DFT results

Compound  Space group  Case  measured  Method  Average volume per atom [A^3/atom]
Zr2W3N5  R-3m  -  -  PET-OMat-S (machine-learned potential)  11.0
cubic intermetallic Au4In7Sn  P-43m, No. 215  -  -  DFT-PBE  24.7
In4AlP5  R3m  -1.2% biaxial strain in the (10-10) plane  -  PET-OMat-S (machine-learned potential)  24.9
Ta2TiC3  Immm  -  -  SevenNet-0 (machine-learned potential)  10.9
monoclinic bismuth ruthenium iron oxide Bi2RuFeO6  C2/m, No. 12  -  -  SevenNet-l3i5 (machine-learned potential)  13.0
trigonal HfMoSeTe3  P3m1, No. 156  -1% biaxial strain in the (0001) plane  -  rev-vdW-DF2  26.0
BiCl3  P63/m  -  BiCl3 (Pna21): volume 27.58 Å³/atom (diffraction)  PET-MAD-S 1.6 (machine-learned potential)  25.9
orthorhombic hafnium tantalum nitride HfTaN  Pmn2_1, No. 31  Pmn21 order with 50% unlike pairs  -  DFT-PBEsol  13.9
beta-tin  -  -1.5% biaxial strain in the (001) plane  unstrained Sn (I41/amd): volume 27.06 Å³/atom (298 K, diffraction)  TPSS  27.0
tetragonal potassium zinc mercury bromide K2ZnHgBr6  P4/mmm, No. 123  at 4.5 GPa  -  MACE-MPA-0 (machine-learned potential)  29.0
monoclinic WGeO4  P2/c, No. 13  -  -  PET-OMat-S (machine-learned potential)  14.5
orthorhombic intermetallic FeNi2  Fmmm, No. 69  -  -  DFT-PBE  11.2
face-centered cubic nickel  -  -  volume 10.94 Å³/atom (diffraction)  DFT-PBE  10.9
ScNbPS2  R3m  -  -  optB88-vdW  19.7
wurtzite gallium arsenide  P6_3mc, No. 186  -  GaAs (F-43m): volume 22.59 Å³/atom (diffraction)  PBEsol+D3  22.8
hexagonal magnesium scandium carbide MgSc2C2  P-6m2, No. 187  -1% biaxial strain in the (0001) plane  -  MACE-MPA-0 (machine-learned potential)  14.9